formula; symmetry; case; theory; volume [Å3/atom]; observed
SnPd6Ca; P4/mmm; -; DFT-r2SCAN; 17; -
Bi2CoU; P4/nmm; -; DFT-r2SCAN; 24; -
InTiSeBr5; P2/m; -; r2SCAN+rVV10; 29; -
NiZnF6; P2_1/c; -; r2SCAN+rVV10; 11; -
PtSrLiSb; F-43m; -; DFT-r2SCAN; 21; -
RhLiSb; P4/nmm; -; r2SCAN+rVV10; 18; -
BCl3; P6_3/m; -; DFT-r2SCAN; 28; volume = 26.21 Å³/atom (diffraction)
Mg2SeS; P4/mmm; -; r2SCAN+rVV10; 19; -
GaTl3S3; P-1; without spin polarization; optB86b-vdW; 26; -
CaF2-type Ga2Pt; -; -; DFT-r2SCAN; 17; volume = 17.21 Å³/atom (diffraction)
NbZrSc2N4; P4/mmm; -; DFT-r2SCAN; 11; -
AlTl2TeI3; P2_1; -; r2SCAN+rVV10; 39; -